Simulation summary

Crystal	Symmetry	Case	Theory	Remark	EA [eV]	experiment
Ge2SiSn	I-42d, no. 122	(110) surface, d_slab = 4.2 Å, hydrogen termination	LDA	-	3.3	-
chalcopyrite AgInSe2	I-42d	(110) surface, 6.6 Å film	PBEsol	-	4.1	-
orthorhombic CaCl2	Pnnm	(010) surface, 9.7 Å film	PBEsol	-	2.5	-
zincospiroffite (O8Te3Zn2)	-	(001) surface, 17.3 Å slab	SCAN	-	2.5	-
Pb4Se5Sn	I4/mmm, no. 139	(100) surface, 4.4 Å slab	PBE	-	3.3	-
wurtzite zinc sulfide	-	(10-10) surface, 13.3 Å slab	WC	-	4.0	ZnS (phase not stated): electron affinity = 3.8 eV
In2Ga2PAs3	Cm	(010) surface, 10.3 Å film	PBEsol	-	4.2	-
beta-cesium chloride	-	(001) surface, 13.8 Å slab	PBEsol	-	1.1	-
wurtzite aluminum nitride	P63mc, no. 186	(10-10) surface, 5.4 Å slab	TPSS	-	2.9	AlN (wurtzite, P63mc): electron affinity = 1.9 eV (298 K)
GaN	-	(10-10) film, about 11 Å thick, with Al for the outermost Ga	PBEsol	-	3.9	-
diamond cubic silicon	Fd-3m, no. 227	(111) surface, d_slab = 15.8 Å, hydrogen termination	r²SCAN	-	3.8	-
cubic BAs	F-43m	(110) surface, 15.3 Å film	LDA	-	4.9	-
cubic cadmium sulfide	F-43m, no. 216	(110) surface, 12.6 Å slab	PBE+D3(BJ)	-	4.5	CdS (P63mc): electron affinity = 4.5 eV (n-type)
low quartz (silica)	-	(0001) surface, 7.3 Å slab	PBE+D3(BJ)	-	4.8	SiO2 (amorphous): electron affinity = 0.9 eV (298 K)
Al2Ga2InSb5	R3m, no. 160	(11-20) surface, 8.8 Å slab	LDA	-	4.2	-
Zn2STe	P3m1	(11-20) surface, 6.1 Å film	PBE	-	3.4	-
rhombohedral boron nitride	-	2D sheet, 1-layer-thick film	rev-vdW-DF2	-	1.6	BN (cubic, F-43m): electron affinity = -0.3 eV
tantalum pentoxide	Cmmm, no. 65	(010) surface, 6.5 Å slab	HSE06@PBE	-	3.0	Ta2O5 (phase not stated): electron affinity = 3.2 eV
lithium indium diselenide	Pna21, no. 33	(010) surface, 4.3 Å slab	PBE	-	3.9	-
CuPt-ordered AsGa2Sb	-	(11-20) surface, 10.4 Å slab	PBE+D3(BJ)	-	4.2	-
rhombohedral lanthanum oxyfluoride	-	(11-20) surface, 8.0 Å slab	WC	-	0.4	-
As2Ga3P	Imm2, no. 44	(100) surface, 4.0 Å slab	PBEsol	-	3.7	-
3R-WS2	R3m	sheet, 2 layers	LDA	doubtful	4.1	-
BiGaO3	C2/m, no. 12	(001) surface, 20.7 Å slab	PBE	-	3.2	-
wurtzite magnesium telluride	P63mc, no. 186	(10-10) surface, 11.9 Å slab	PBE	-	3.3	-
Hg2SSe	P3m1	(11-20) surface, 8.5 Å film	PW91	-	4.5	-
AsGaInN	P3m1, no. 156	(11-20) surface, 5.6 Å slab	LDA	-	4.9	-
SnSi2Ge3	P3m1	(11-20) surface, 4.1 Å film, hydrogen-capped	PBE	-	3.1	-
BrGe2P	-	2D sheet, in-plane strain εxx = εyy = +2%	PBE	-	4.7	-
MgSe2Zn	R3m, no. 160	(11-20) surface, 12.2 Å slab	LDA	-	4.0	-
alpha-germanium selenide	Pnma, no. 62	2D sheet, 4-layer	r²SCAN	-	3.7	GeSe (Pnma): electron affinity = 4.27 eV (ionisation energy less the band gap)
CdSSeZn	P3m1, no. 156	(11-20) surface, 4.1 Å slab	PBEsol	-	3.6	-